First-principles data

crystal; symmetry; system; measured; method; atomic volume [Å³/atom]
RbCd4P2As; R-3m; -; -; r2SCAN+rVV10; 25.5
monoclinic ordered Cd0.5Hg0.5Se; Cm; -; -; PET-MAD-S 1.6+D3(BJ) (machine-learned potential); 28.8
tetragonal ordered LiCl0.5I0.5; I-42d; -; -; r²SCAN; 26.2
C49 ZrSi2; -; at p = 6 GPa; ZrSi2 (Cmcm) at ambient pressure: volume 16.71 Å³/atom (diffraction); MS-PBEl; 16.0
orthorhombic Hf3Ir6Zn2Ga; Immm; -; -; GGA-PBEsol; 15.3
monoclinic Ba2ZnNAs; P2_1/m; -; -; GGA-PBEsol; 25.2
tetragonal PtNi2Al3; P4/mmm; -; -; r²SCAN; 12.6
orthorhombic PbO2; Pnnm; -; PbO2 (P42/mnm): volume 13.88 Å³/atom (diffraction); r²SCAN; 14.2